Calculated properties

formula	symmetry	theory	result	observed
Rb2VTeSe2	C2/m	r²SCAN+rVV10	largest spin moment within a sphere 0.50 μB	-
alpha-MnMoO4	C2/m	r²SCAN+U	largest spin moment within a sphere 4.16 μB	-
orthorhombic Gd(SO4)F	Pnma	DFT (r2SCAN)	largest spin moment within a sphere 6.85 μB; best other order less best altermagnet 0.0 meV per magnetic atom	-
tetragonal Rh2CrSn	P4/mmm	DFT (r2SCAN)	largest spin moment within a sphere 3.39 μB	-
Tl2Mn2Br7	P-1	r²SCAN+U+rVV10	largest spin moment within a sphere 4.43 μB	-
orthorhombic La5Fe2Al3	Cmcm	DFT (r2SCAN)	largest spin moment within a sphere 2.43 μB; best other order less best altermagnet -5.0 meV per magnetic atom	-
Cs2NaCuCl6	Fm-3m	r²SCAN+rVV10	largest spin moment within a sphere 0.83 μB	-
Li7Ni5O12	C2	r²SCAN+U	largest spin moment within a sphere 1.66 μB	-
monoclinic CuMn2Cl6	C2/m	r²SCAN+U+rVV10	largest spin moment within a sphere 4.40 μB	-
Ni2RhCu6	P-6m2	DFT (r2SCAN)	largest spin moment within a sphere 0.39 μB	-
triclinic Co3Fe4(PO4)6	P-1	r²SCAN+U	largest spin moment within a sphere 3.97 μB	-
RbCrP2O7	P21/c	r²SCAN+U	largest spin moment within a sphere 2.41 μB; best other order less best altermagnet -1.0 meV per magnetic atom	-
monoclinic CrFeSi2	P21	DFT (r2SCAN)	largest spin moment within a sphere 1.50 μB; best other order less best altermagnet -39 meV per magnetic atom	-
V3Co2Ga2	R-3m	DFT (r2SCAN)	largest spin moment within a sphere 1.00 μB	-
monoclinic Ag3OsBr2F6	C2/m	DFT (r2SCAN)	largest spin moment within a sphere 1.38 μB	-
tetragonal SrMnGa2Ge	P4/mmm	DFT (r2SCAN)	largest spin moment within a sphere 2.42 μB	-
tetragonal Tl2CuZnF6	I4/mmm	r²SCAN+U	largest spin moment within a sphere 0.80 μB	-
V2IrPd5	Amm2	DFT (r2SCAN)	largest spin moment within a sphere 1.39 μB	-
triclinic RbCuScBr6	P1	r²SCAN+U+rVV10	largest spin moment within a sphere 0.48 μB	-
monoclinic CaMnF6	C2/m	r²SCAN+U	largest spin moment within a sphere 2.49 μB	-
VFeRu2	P4/mmm	DFT (r2SCAN)	largest spin moment within a sphere 3.39 μB	-
monoclinic SrMoSiO5	C2/c	r²SCAN+U	largest spin moment within a sphere 1.07 μB; best other order less best altermagnet -107 meV per magnetic atom	-
ThFe2Ge2	I4/mmm	DFT (r2SCAN)	largest spin moment within a sphere 2.61 μB	-
orthorhombic LiNiPO4	Cmcm	r²SCAN+U	largest spin moment within a sphere 1.73 μB; best other order less best altermagnet -3.1 meV per magnetic atom	LiNiPO4 (olivine, Pnma): ordered moment 2.2 μB (for Ni)